First-principles data

[MACE-MPA-0 (machine-learned potential)] ordered PbZnSe0.5Te1.5 [No. 47]: average volume per atom = 29.0 Å3/atom
[MACE-MPA-0 (machine-learned potential)] Cr2Hf4N7V [No. 12]: modulus of rigidity (Hill average) = 99.80 GPa, Young's modulus E in the Hill approximation = 260.2 GPa, Poisson's ratio (Voigt–Reuss–Hill average) = 0.304, speed of sound (longitudinal, polycrystalline) = 5.705 km/s, aggregate shear-wave velocity VS = 3.029 km/s, Debye temperature ΘD from the average sound velocity = 459.6 K
[LAK] CEuO3 [No. 160]: maximum local spin moment = 6.498 μ_B
[DFT-PBEsol] rock salt NY, under uniaxial strain of +0.8% in the [110] direction: average volume per atom = 14.4 Å3/atom [measured: unstrained NY (Fm-3m): volume = 14.65 Å³/atom (diffraction)]
[DFT (LDA)] AlBP2, 2D slab: in-plane ⟨Y2D⟩ = 86.13 N/m
[GW (G0W0@PBE)] GeSiO4 [Cmmm], on the lattice of SnSiO4: calculated smallest valence-to-conduction band gap at the same k-point = 2.424 eV
[MACE-MPA-0 (machine-learned potential)] CuBS2 [I-42d], +1% biaxial strain in the (001) plane, other dimensions held: total energy per atom referenced to zero strain = 2.081 meV per atom, ⟨σ∥⟩ (tension positive) = 2.283 GPa
[DFT-PBE] MnNbO4 [Cmmm] (remark: not the ground state; doubtful: the gap is so narrow that the bands may be inverted): orientationally averaged effective hole mass (harmonic average) = 0.565 m0
[DFT-r2SCAN] ScGeBiSe4, sheet: CBM effective mass = 0.37 m0
[SevenNet-0+D3(BJ) (machine-learned potential)] YScGaN3 [P3m1]: modulus of rigidity (Hill average) = 73.93 GPa, Young's modulus E in the Hill approximation = 198.2 GPa, elastic tensor component C11 = 297.3 GPa, elastic tensor component C12 = 167.2 GPa, elastic tensor component C13 = 147.5 GPa, elastic tensor component C33 = 349.1 GPa
[PET-OMat-S (machine-learned potential)] Al2NbRu4Ti [No. 123] (remark: without LO-TO splitting): highest phonon wavenumber at q = 0 (without LO–TO splitting) = 351 cm^-1
[DFT-PBEsol] ordered Sc0.8Al0.2N [No. 166], +1.2% isotropic strain within the (0001) plane: average volume per atom = 10.8 Å3/atom
[HSE06@PBE] CuAu-ordered GaAlN2 [P-4m2]: calculated smallest valence-to-conduction band gap at the same k-point = 4.174 eV
[DFT-r2SCAN] AsLi2PS6 [No. 8], +3% isotropic strain within the (100) plane: total energy per atom referenced to zero strain = 3.449 meV per atom, ⟨σ∥⟩ (tension positive) = 0.854 GPa
[r²SCAN0] SSeSi [No. 156], [1-100], [0001] shear strain component = +1.5%: calculated band gap = 2.22 eV
[DFT-PBEsol] ordered Mg0.5Zn0.5O [No. 6], [001], [010] shear strain component = +0.75%: lowest zone-center optical phonon frequency (negative if imaginary) = 81.67 cm^-1, relative permittivity εr (electronic contribution, averaged over directions) = 3.875, n_avg (long-wavelength limit, mean over directions) = 1.968
[PET-OMAD-S (machine-learned potential)] ordered In0.5Al0.5Bi [No. 166], under uniaxial strain of -3% in the [0001] direction: average volume per atom = 27.6 Å3/atom
[DFT-PBE] In2TeS [Cm]: density = 5.304 g/cm3, mean NN distance = 2.665 Å, lattice constant a = 10.26 Å, cell length b = 8.498 Å, c lattice constant = 12.28 Å, conventional-cell β = 114.4 °
[DFT-r2SCAN] Pb2SeTe [P4/mmm], at 1.5 GPa: calculated band gap = 0.32 eV [measured: PbSe0.5Te0.5 (alloy, Fm-3m) at ambient pressure: band gap = 0.3 eV (300 K, optical gap)]
[r²SCAN+rVV10] Mo2ReS3Se3, sheet, +1.5% biaxial strain in its plane: calculated band gap = 0.00 eV
[DFT-PBEsol] trigonal F6GeK2, under uniaxial strain of +1.5% in the [0001] direction: total (electronic + ionic) dielectric constant = 8.0
[DFT-HSE06] ZrI4 [P2/c], -2.4% uniaxial strain along [100]: calculated smallest valence-to-conduction band gap at the same k-point = 2.607 eV
[DFT-PBEsol] C3HfTa2 [No. 12], under uniaxial strain of +1.5% in the [010] direction: density of states within about 0.4 eV of the Fermi energy = 0.282 states/eV per atom
[BLYP] AuAgZn2 [Fm-3m], +0.8% biaxial strain in the (001) plane: average volume per atom = 17.3 Å3/atom [measured: unstrained AuAgZn2 (Fm-3m): volume = 15.60 Å³/atom (diffraction)]